Calculated properties

monoclinic Tl2Hg3Se4 in C2/c, monoclinic / revPBE (remark: it relaxed far from the starting structure) / a 13.580 angstrom / lattice constant b 6.936 angstrom / lattice constant c 18.123 angstrom / β 112.52 deg
cubic TiBr4 / B3LYP (remark: it relaxed far from the starting structure) / a 19.178 angstrom; vs experiment: a = 11.27 Å (D1_1 (SnI4 type), diffraction)
hexagonal ReB2 in P6_3/mmc, hexagonal / PBE / a 2.911 angstrom / lattice constant c 7.494 angstrom; vs experiment: a = 2.9, c = 7.478 Å (hexagonal, powder)
colquiriite-type LiSrAlF6 / rev-vdW-DF2 / a 5.107 angstrom / lattice constant c 10.277 angstrom; vs experiment: a = 5.084, c = 10.21 Å (LiCaAlF6 type)
orthorhombic TmAu3 in Pmmn, orthorhombic / OFR2 / a 4.933 angstrom / lattice constant b 6.009 angstrom / lattice constant c 5.057 angstrom; vs experiment: a = 5.068, b = 6.03, c = 4.93 Å (diffraction, on the paper's own axes)
monoclinic CrCl3 / r2SCAN+rVV10 / a 5.962 angstrom / lattice constant b 10.322 angstrom / lattice constant c 6.082 angstrom / β 108.52 deg; vs experiment: a = 5.96, b = 10.319, c = 6.116 Å (monoclinic, powder, 293 K, neutron diffraction, on the paper's own axes)
B20 OsSi / optB88-vdW / a 4.815 angstrom; vs experiment: a = 4.729 Å
bytízite (Cu3SbSe3) / PBE / a 8.090 angstrom / lattice constant b 10.659 angstrom / lattice constant c 6.920 angstrom; vs experiment: a = 7.987, b = 10.614, c = 6.837 Å (diffraction, on the paper's own axes)
hexagonal AlTi4N3 in P6_3/mmc, hexagonal / PBEsol / a 2.963 angstrom / lattice constant c 23.261 angstrom; vs experiment: a = 2.99, c = 23.37 Å
tetragonal Nb5Si3 in I4/mcm, tetragonal / HSE06+D3 / a 6.462 angstrom / lattice constant c 11.684 angstrom; vs experiment: a = 6.57, c = 11.884 Å (α, tetragonal, Cr5B3 type)
orthorhombic La3CuO2S3 in Pnma, orthorhombic / PBE / a 14.096 angstrom / lattice constant b 3.946 angstrom / lattice constant c 12.593 angstrom; vs experiment: a = 14.032, b = 3.934, c = 12.521 Å (diffraction, on the paper's own axes)
C-type Dy2O3 / revPBE+D3 / a 10.611 angstrom; vs experiment: a = 10.667 Å (cubic C-type (bixbyite))
YAlO3 in Pnma / LDA / a 5.276 angstrom / lattice constant b 7.292 angstrom / lattice constant c 5.116 angstrom; vs experiment: a = 3.68 Å (perovskite, cubic or pseudocubic cell, on the paper's own axes)
PbBrF in P4/nmm / HSE06+D3 / a 4.151 angstrom / lattice constant c 7.509 angstrom; vs experiment: a = 4.188, c = 7.605 Å (tetragonal)
rocksalt SrO / r²SCAN / a 5.157 angstrom; vs experiment: a = 5.15 Å (rock salt)
Heusler Ni2TiSn / LAK / a 6.156 angstrom; vs experiment: a = 6.09 Å (L2_1)
tetragonal LaCoGe3 in I4mm, tetragonal / optB88-vdW / a 4.374 angstrom / lattice constant c 9.910 angstrom; vs experiment: a = 4.35, c = 9.868 Å (diffraction)
cubic perovskite CsCaCl3 in Pm-3m / BLYP / a 5.550 angstrom; vs experiment: a = 5.396 Å (perovskite)
yellow-phase CsSnI3 in Pnma / LDA / a 10.127 angstrom / lattice constant b 4.607 angstrom / lattice constant c 17.179 angstrom; vs experiment: a = 10.35, b = 4.763, c = 17.684 Å (300 K, X-ray diffraction, on the paper's own axes)
vacancy-ordered double perovskite Cs2TeBr6 / vdW-DF-cx / a 10.874 angstrom; vs experiment: a = 10.869 Å (powder, synchrotron X-ray diffraction)
tetragonal Na2Ti2Sb2O in I4/mmm, tetragonal / RPBE / a 4.205 angstrom / lattice constant c 17.021 angstrom; vs experiment: a = 4.153, c = 16.56 Å (diffraction)
trigonal Pt2Al3 in P-3m1, trigonal / vdW-DF2 / a 4.308 angstrom / lattice constant c 5.404 angstrom; vs experiment: a = 4.207, c = 5.173 Å (Ni2Al3 type, powder XRD with LaB6 standard)
orthorhombic CrCl2 in Pnnm, orthorhombic / r²SCAN / a 6.031 angstrom / lattice constant b 6.687 angstrom; vs experiment: a = 6.624, b = 5.974, c = 3.488 Å (X-ray powder diffraction, on the paper's own axes)
cubic Laves phase ZrMo2 / BEEF-vdW / a 7.620 angstrom; vs experiment: a = 7.61 Å (diffraction)